First-principles data

[derived from AMSET without the carriers' screening of phonons (r2SCAN's bands fitted to HSE06's, with spin-orbit coupling), and from the phonons' Boltzmann equation (r2SCAN+rVV10)] ScIn3S6 (I41/amd), temperature: 900, bands: hse06, carriers: holes, doping: 19: figure of merit zT at 900 K and optimal hole doping, with κl scaled from its 300 K value = 0.347
[perturbation theory (r2SCAN)] tetragonal Ga2SnTe (I-42d, tetragonal): ion-clamped dielectric constant passed to AMSET = 16.2
[DFT-HSE06] β-HgO2: theoretical energy band gap = 2.21 eV
[DFT-r2SCAN] hexagonal Gd(OH)3 (P6_3/m, hexagonal): mean atomic volume = 9.0 A^3/atom [observed: volume 9.00 Å³/atom (diffraction)]
[Boltzmann equation in r2SCAN] tetragonal BeCdGe2As4 (I-4, tetragonal): proportion of κL due to wave-like phonon tunnelling at 300 K (Boltzmann equation, r2SCAN) = 0.32 %, r2SCAN Boltzmann-transport lattice thermal conductivity anisotropy (highest/lowest direction) at 300 K = 1.25, 300 K lattice thermal conductivity (LTC) in the lowest-κ direction from r2SCAN Boltzmann transport calculations = 12.10 W/mK, r2SCAN BTE mode-averaged phonon linewidth normalized by frequency at 300 K = 0.56 %, directionally averaged lattice contribution to the thermal conductivity at 300 K (DFT, r2SCAN) = 14.2 W/mK
[r2SCAN+rVV10] rhombohedral TlSbF6 (R-3m, rhombohedral): density = 5.70 g/cm³, decomposition energy (negative if stable) = 10 meV atom⁻¹, cohesive energy = 3.80 eV atom⁻¹
[DFT-r2SCAN] orthorhombic Ba3Zn2Ge2 (Immm, orthorhombic): magnetization M = 0.00 μB per atom
[DFT-r2SCAN] TiV6Mo5 (Cmmm) (remark: the magnetic order is undecided): maximum on-site magnetic moment = 0.39 Bohr magnetons, volume magnetization μ0M = 0.11 T, modulus of the electron spin polarization P(EF) = 11 %, E(lowest non-FM order) − E(FM) = 3 meV per magnetic atom